{"formula": "simple cubic Ge", "sg": "Pm-3m", "observed": "Ge (Fd-3m): volume = 22.63 Å³/atom (298 K, diffraction)", "xc": "GGA-PBE", "volume [Å³ per atom]": 20}
{"formula": "rhombohedral Nb3Mo3Co7", "sg": "R3m, No. 160", "xc": "LDA", "volume [Å³ per atom]": 12}
{"formula": "orthorhombic Ag5CuIn2", "sg": "Pmm2, No. 25", "case": "+1% uniaxial deformation along [010]", "xc": "PET-OMAD-S (machine-learned potential)", "volume [Å³ per atom]": 17}
{"formula": "rhombohedral WC", "sg": "R3m, No. 160", "case": "(0001) biaxial strain, ε = -2.4%", "observed": "unstrained WC (P-6m2): volume = 10.38 Å³/atom (diffraction)", "xc": "LDA", "volume [Å³ per atom]": 10}
{"formula": "orthorhombic W3MoSe8", "sg": "Imm2, No. 44", "case": "-3% uniaxial deformation along [001]", "xc": "rVV10", "volume [Å³ per atom]": 21}
{"formula": "orthorhombic ErHfC4", "sg": "Pmmm, No. 47", "case": "(010) biaxial strain, ε = +1.5%", "xc": "PET-OMat-S (machine-learned potential)", "volume [Å³ per atom]": 11}
{"formula": "tetragonal YSc2N3", "sg": "P4/mmm, No. 123", "xc": "r²SCAN", "volume [Å³ per atom]": 13}
{"formula": "tetragonal Si2CGe", "sg": "P-4m2, No. 115", "xc": "r²SCAN", "volume [Å³ per atom]": 15}
{"formula": "tetragonal Y2CoGa8", "sg": "P4/mmm, No. 123", "xc": "r²SCAN+SOC", "volume [Å³ per atom]": 18}
{"formula": "orthorhombic Na4SbNbAs4", "sg": "I222, No. 23", "xc": "GGA-PBE", "volume [Å³ per atom]": 29}
{"formula": "orthorhombic In2Sc4BN7", "sg": "Imm2, No. 44", "xc": "MACE-MPA-0 (machine-learned potential)", "volume [Å³ per atom]": 12}
{"formula": "gamma-MgH2", "case": "Pbcn before structural optimization", "observed": "MgH2 (P42/mnm): volume = 10.27 Å³/atom (diffraction)", "xc": "PET-OMAD-S (machine-learned potential)", "volume [Å³ per atom]": 10}
{"formula": "orthorhombic Pt2In3Al", "sg": "Cmmm, No. 65", "case": "(001) biaxial strain, ε = -1.5%", "xc": "PET-MAD-S 1.6 (machine-learned potential)", "volume [Å³ per atom]": 21}
{"formula": "orthorhombic HfNb3Si4", "sg": "Pmmm, No. 47", "xc": "PET-OMAD-S (machine-learned potential)", "volume [Å³ per atom]": 16}
{"formula": "maslovite (PtBiTe)", "case": "(001) biaxial strain, ε = +0.5%", "xc": "SevenNet-0 (machine-learned potential)", "volume [Å³ per atom]": 26}
{"formula": "orthorhombic ZrNbTi2Si4", "sg": "Pmm2, No. 25", "case": "under an applied pressure of 10 GPa", "xc": "GGA-PBEsol", "volume [Å³ per atom]": 14}